Q: What does r²SCAN+rVV10 give for COSc2 in R-3m, #166?
A: The atomic volume is 11.9 Å³/atom.

Task: estimate the r²SCAN result for N2O3Zr8 in C2/m, #12.
Answer: atomic volume 14.8 Å³/atom

Q: What does r²SCAN give for GeInLiO4 in Pnma, #62?
A: The atomic volume is 11.7 Å³/atom.

Task: estimate the r²SCAN result for O4PbSn in I-4, #82.
Answer: atomic volume 21.2 Å³/atom

In experiments on Fe3Si (Fm-3m), the volume is 11.24 Å³/atom (diffraction).
Q: What does r²SCAN give for Fe3Si in P4/mmm, #123?
A: The atomic volume is 11.5 Å³/atom.

Task: estimate the r²SCAN result for CCo6Pa2 in Fm-3m, #225.
Answer: atomic volume 12.5 Å³/atom

Q: What does r²SCAN give for GeKNO in Pca2_1, #29?
A: The atomic volume is 15.2 Å³/atom.

Experimentally, Li3N (P6/mmm) has a volume of 11.36 Å³/atom (diffraction).
Task: estimate the HSE06+D3 result for Li3N in P6_3/mmc, #194.
Answer: atomic volume 7.5 Å³/atom

Q: What does r²SCAN give for Al5Te4Se4 in F-43m?
A: The atomic volume is 26.5 Å³/atom.

Q: What does r²SCAN give for Mn6Sn6Y in P6/mmm, #191?
A: The atomic volume is 19.7 Å³/atom.

Q: What does r²SCAN give for TaW7 in P4/mmm, #123?
A: The atomic volume is 16.1 Å³/atom.

Experimentally, GeHfS (P4/nmm) has a volume of 17.25 Å³/atom (diffraction).
Task: estimate the r²SCAN result for GeHfS in P4/nmm, #129.
Answer: atomic volume 17.4 Å³/atom